Computed values

When RbKZnGe [Amm2] is calculated with DFT-PBEsol, the volume per atom is 32.0 Å³ per atom.

We ran DFT-PBEsol on In4SiGeO2 [C2] and found that its volume per atom is 21.3 Å³ per atom.

We ran DFT (r2SCAN) on BaCu2InSe2S2 [Fmm2] and found that its volume per atom is 23.9 Å³ per atom.

When Ni2MgTe3 [P6_322] is calculated with MACE-MPA-0 (machine-learned potential), the volume per atom is 21.2 Å³ per atom.

When GaRh2V [I4/mmm] is calculated with r2SCAN+D3(BJ)-ATM, the volume per atom is 13.5 Å³ per atom.

When Ga3Ag4 [Cm] is calculated with DFT-PBEsol, the volume per atom is 16.6 Å³ per atom.

When Ti3Al4O12 [R-3] is calculated with SevenNet-l3i5 (machine-learned potential), the volume per atom is 9.6 Å³ per atom.

When MnErO3 [Pnma] is calculated with PET-OMat-S (machine-learned potential), the volume per atom is 11.5 Å³ per atom. When MnErO3 (P63cm) is measured, the volume is 12.32 Å³/atom (293 K, diffraction).

We ran r2SCAN+SOC on CaHfIrGa [F-43m] and found that its volume per atom is 17.6 Å³ per atom.

We ran r2SCAN+D3(BJ) on Y2CBrCl [P1] and found that its volume per atom is 22.8 Å³ per atom.

When Mo3Ta3Si8 [Amm2] is calculated with DFT-PBEsol, the volume per atom is 14.3 Å³ per atom.

When K2RbOCl [P4/mbm] is calculated with hybrid DFT (HSE06), the volume per atom is 28.5 Å³ per atom.

We ran DFT-PBEsol on HfZr2Fe [Cmc21] and found that its volume per atom is 19.0 Å³ per atom.

When CoLi3O [R-3m] is calculated with PET-OMat-S (machine-learned potential) (remark: doubtful), the volume per atom is 12.2 Å³ per atom.

We ran hybrid DFT (HSE06) on Mn6SiGeC2 [I-42m] (remark: doubtful) and found that its volume per atom is 14.1 Å³ per atom.

We ran hybrid DFT (HSE06) on Co2Ir4MoTa [Pm] and found that its volume per atom is 13.5 Å³ per atom.

When TaTi2Ge [P4/mmm] is calculated with PET-MAD-S 1.6 (machine-learned potential), the volume per atom is 16.3 Å³ per atom.

When CdZnPd2PtNiSc2 [I2_12_12_1] is calculated with DFT-PBEsol, the volume per atom is 15.5 Å³ per atom.

When hcp Sn [P6_3/mmc] is calculated with DFT (r2SCAN), the volume per atom is 27.0 Å³ per atom. When Sn (I41/amd) is measured, the volume is 27.05 Å³/atom (diffraction).

When Al6Ga4PdAgLi6 [P-62m] is calculated with r2SCAN+rVV10, the volume per atom is 15.5 Å³ per atom.

We ran DFT-PBEsol on Rb2MgMnF6 [P4/mmm] (remark: not the ground state) and found that its volume per atom is 14.2 Å³ per atom.

We ran DFT (r2SCAN) on Y2LaCaC8 [Imma] and found that its volume per atom is 15.2 Å³ per atom.

We ran DFT-PBEsol on Ba4N2HBr [R-3m] and found that its volume per atom is 25.6 Å³ per atom.

When GaPdSc [P-62m] is calculated with DFT (r2SCAN), the volume per atom is 17.2 Å³ per atom.